Computed values

r2SCAN meta-GGA predicts that Fe3Si4 (I4/mmm) has a V/N of 10.8 Å^3/atom.
SevenNet-l3i5 (machine-learned potential) predicts that SrMn2Sb2 (P-3m1) (-2% biaxial strain parallel to (0001)) (remark: not the ground state) has a V/N of 27.8 Å^3/atom.
PET-MAD-S 1.6 (machine-learned potential) gives GeSiN2O (Cm) a V/N of 12.9 Å^3/atom.
rVV10 predicts that TaMoSe2Te2 (P3m1) (-0.8% biaxial strain in the (0001) plane) has a V/N of 24.5 Å^3/atom.
PET-OMat-S (machine-learned potential) predicts that ordered Sn0.5Si0.5Se2 (I-4) has a V/N of 31.3 Å^3/atom.
BLYP+U gives MgHg2Zn3Te6 (P3m1) (uniaxial strain ε = -1.2% along [0001]) a V/N of 34.6 Å^3/atom.
SOGGA predicts that LiCuHgPbTe4 (I-4) has a V/N of 31.1 Å^3/atom.
MS0 predicts that LuCuO2 (P63/mmc) (-0.5% biaxial strain in the (10-10) plane) has a V/N of 14.5 Å^3/atom.
PET-OMat-S (machine-learned potential) predicts that TiRhZn (P4mm) has a V/N of 14.9 Å^3/atom.
DFT (PBEsol) gives Mg5ZnS2Te4 (P3m1) a V/N of 28.6 Å^3/atom.
HSE06 hybrid DFT gives Sr2AgAu4Sb3 (P-4m2) a V/N of 24.9 Å^3/atom.
In the lab, CuGaO2 (R-3m) shows a volume of 11.32 Å³/atom (diffraction). PET-OMAD-S (machine-learned potential) predicts that CuGaO2 (copper(I) gallium oxide) (C2/m) has a V/N of 10.9 Å^3/atom.
r²SCAN+SOC gives La3AgN3 (P4/mmm) a V/N of 18.6 Å^3/atom.
PBEsol+D3(BJ) gives Cu2CdSnSe2Te2 (Fmm2) a V/N of 25.8 Å^3/atom.
DFT-LDA predicts that Nb2Ru (P-3m1) (at 8 GPa) has a V/N of 15.4 Å^3/atom.
DFT (PBEsol) predicts that V2MnRu2Ir (I4/mmm) (remark: not the ground state) has a V/N of 13.3 Å^3/atom.
r2SCAN meta-GGA gives Y2SSeH2 (P-3m1) a V/N of 15.9 Å^3/atom.
r²SCAN+rVV10 gives Ni6In5Sn (R32) a V/N of 17.0 Å^3/atom.
r2SCAN meta-GGA predicts that Fe3PdO (Pm-3m) has a V/N of 11.8 Å^3/atom.
DFT (PBEsol) predicts that Ga2Al3P3As2 (Imm2) (pressure: 3 GPa) has a V/N of 20.5 Å^3/atom.
r2SCAN meta-GGA predicts that NbW4Mo (C2/m) (pressure: 4 GPa) has a V/N of 15.9 Å^3/atom.
HSE06 hybrid DFT gives Rb2HfCl2I4 (C2/m) (uniaxial strain ε = -0.5% along [100]) a V/N of 40.5 Å^3/atom.
optB86b-vdW gives MgPd2Sb (Immm) a V/N of 17.2 Å^3/atom.
DFT-LDA predicts that Ag2HgPbS2Te2 (Fmm2) has a V/N of 28.1 Å^3/atom.
r2SCAN meta-GGA predicts that V3N (P6322) has a V/N of 11.4 Å^3/atom.
BEEF-vdW gives Ru5Pt3 (Amm2) a V/N of 14.6 Å^3/atom.
r²SCAN+SOC predicts that Cu3Si (tricopper silicide) (P63/mmc) has a V/N of 11.7 Å^3/atom.
r2SCAN meta-GGA predicts that BaCuO4 (P-1) has a V/N of 14.3 Å^3/atom.
DFT-LDA gives MgCd2STe2 (P3m1) a V/N of 29.8 Å^3/atom.
MS2 gives InAl2NAs2 (I-4m2) (+3% biaxial strain parallel to (001)) a V/N of 19.4 Å^3/atom.
HSE06 hybrid DFT predicts that Hf3ZrCN3 (P4/mmm) has a V/N of 11.9 Å^3/atom.
Experiment gives SnTe (Fm-3m) a volume of 31.55 Å³/atom (diffraction). r2SCAN meta-GGA predicts that rocksalt stannous telluride (Fm-3m) has a V/N of 32.3 Å^3/atom.